[r2SCAN] Zr₂VSe₄ (C2/m, no. 12): log moment slope with log volume = 1.03, hydrostatic bulk modulus = 70.2 GPa
[r2SCAN+rVV10] C₇H₈AgN₃O₄ (P1̄, no. 2): volume = 9.6 Å³/atom [experiment: volume = 10.18 Å³/atom (153 K, diffraction)]
[r2SCAN] ScTaFe₂ (P4/mmm, no. 123): quadrupole coupling size (Ta) = 638 MHz, highest NQR line (Ta) = 136 MHz, field gradient Vzz (Fe) = -0.33 ×10²¹ V/m², field gradient's asymmetry (Fe) = 0.48
[r2SCAN+rVV10] La4SnSb2 (I-42d): shear modulus = 28.1 GPa, Young's modulus = 72.3 GPa, Poisson ratio = 0.29, density = 6.65 g/cm³, hydrostatic bulk modulus = 56.6 GPa, universal anisotropy index = 0.23
[r2SCAN] Cu3SiS4 (Pmn21): plasma frequency = 2.15 eV, rms Fermi velocity = 2.20 ×10⁵ m/s, resistivity times mean free path = 24.8 ×10⁻¹⁶ Ω m², lowest plasma frequency = 1.86 eV, highest plasma frequency = 2.38 eV, resistivity times mean free path along best axis = 21.1 ×10⁻¹⁶ Ω m²
[r2SCAN] CaZn2GaAl (Imm2): colour CIELAB (L*) = 79, colour CIELAB (a*) = -2, colour CIELAB (b*) = -3, colour CIELAB (C*) = 3
[r2SCAN shifted to the HSE06 gap] Ag₂MnSnS₄ (I4̄2m, no. 121): computed onset above band gap = 0.03 eV, onset of direct absorption at 10 per μm = 2.62 eV, direct absorption at 589 nm = 5.8 per μm, efficiency of an ideal solar cell 0.5 μm thick by direct absorption = 30.1 %
[HSE06] Sc₃AlC₃ (Pnma, no. 62): computed band gap = 0.64 eV
[r2SCAN] dhcp Pd: volume = 15.0 Å³/atom [experiment: Pd (Fm-3m): volume = 14.71 Å³/atom (diffraction)]
[r2SCAN] RhIr₂Te₆ (C2/m, no. 12): electrons per atom (filled shells, Te 5p) = 4.0, band centre from the Fermi level (filled shells, Te 5p) = -4.03 eV
[r2SCAN] TaWB2 (Amm2): mean interband ε2 from 800 to 2500 nm = 32
[r2SCAN] Cs₂NaNbF₆ (Fm3̄m, no. 225): mean Bader charge (Cs) = 0.91 e, mean Bader charge (Na) = 0.91 e, mean Bader charge (Nb) = 2.19 e, mean Bader charge (F) = -0.82 e
[r2SCAN shifted to the HSE06 gap] SrTh(PO4)2 (C2): refractive index at long wavelengths = 1.69, electronic permittivity = 2.87, refractive index at 589 nm = 1.71, birefringence at long wavelengths = 0.047, birefringence at 589 nm = 0.049, Abbe number = 70
[r2SCAN] Ca₃Ga₂Ge₂ (Immm, no. 71): daylight through a 10 nm film = 27 %, width of hyperbolic range = 0.63 eV, mean interband ε2 from 800 to 2500 nm = 8.7
[r2SCAN+rVV10] BaAgScSe₃ (Pnma, no. 62): electron effective mass = 0.87 m_e
[r2SCAN+U] NiPdNpO₆ (P3̄1c, no. 163): electron density of states mass = 6.6 m_e, effective density of conduction states at 300 K = 4.3e+20 per cm³, distance to the next conduction band of its spin = 0.00 eV, distance to the conduction bottom of the other spin = 0.06 eV, hole mass = 10 m_e, hole density of states mass = 9.4 m_e